Relaxed structures from a DFT study of Sb on Mg's site in MgO (Fm-3m)

They can include metastable forms and reference structures, such as a clean host or a free molecule. Learned potentials proposed many of the starting structures, and made any amorphous part.

A periodic cell (Mg38O39Sb, charge -1), relaxed in r2SCAN with forces of up to 0.12 eV/Å left:
78
Lattice="-6.306 4.204 6.306 -6.306 -6.306 4.204 6.306 4.204 6.306" pbc="T T T"
O -2.118 -2.118 2.106
Mg -2.124 -0.009 2.137
O -0.028 -0.196 2.319
Mg -4.259 -4.175 4.18
O -4.18 -2.063 4.192
Mg -2.108 -2.107 4.198
Mg -4.199 0.009 4.215
O -2.116 0.007 4.218
Mg -0.004 0.001 4.247
O -4.208 2.103 4.204
Mg -2.095 2.101 4.2
O 0.003 2.107 4.185
Mg 2.1 2.103 4.203
Mg -6.307 -4.216 6.203
O -4.208 -4.215 6.291
O -6.301 -2.123 6.306
Mg -4.189 -2.124 6.288
O -2.103 -2.121 6.289
Mg -6.3 -0.153 6.345
O -4.159 -0.069 6.305
Mg -2.099 -0.012 6.302
O 0.005 0.045 6.259
Mg -4.205 2.028 6.323
O -2.085 2.081 6.295
Mg 0.006 2.115 6.28
O 2.111 2.1 6.297
O -4.024 4.132 6.272
Sb -6.304 4.199 6.304
Mg -2.058 4.194 6.298
O -6.241 1.687 6.486
Mg -0.004 0.106 8.346
O 0.004 2.193 8.32
O -8.395 -2.118 8.384
Mg -6.303 -2.135 8.401
O -4.206 -2.12 8.393
Mg -2.102 -2.092 8.385
Mg -8.408 -0.018 8.411
Mg -4.206 -0.02 8.409
O -2.125 0.011 8.384
O -4.179 2.087 8.423
Mg -2.099 2.118 8.398
Mg 2.104 2.116 8.396
Mg -4.201 4.19 8.423
O -2.097 4.218 8.414
Mg 0 4.233 8.407
O 2.092 4.216 8.423
O -6.308 -0.095 8.487
Mg -6.301 1.992 8.46
O -0.064 0.41 10.318
O -6.305 -2.104 10.505
Mg -4.246 -2.096 10.509
O -2.28 -2.033 10.535
O -8.414 -0.002 10.51
Mg -6.309 -0.017 10.527
O -4.219 0.018 10.511
Mg -2.1 0.071 10.484
O -6.309 2.054 10.547
Mg -4.206 2.111 10.505
O -2.145 2.167 10.501
Mg -0.005 2.25 10.461
O -4.2 4.22 10.518
Mg -2.114 4.222 10.519
O -0.003 4.221 10.501
O -2.095 6.314 10.517
Mg 0.004 6.315 10.605
Mg -8.403 -0.005 12.605
O -6.306 -0.008 12.622
Mg -4.209 -0.003 12.607
O -2.095 -0.004 12.603
Mg -6.3 2.097 12.56
O -4.188 2.092 12.589
Mg -2.105 2.089 12.592
Mg -4.195 4.206 12.609
O -2.125 4.161 12.616
Mg -2.044 6.274 12.627
O -6.276 2.293 14.488
Mg -4.18 2.107 14.671
O -4.186 4.216 14.702
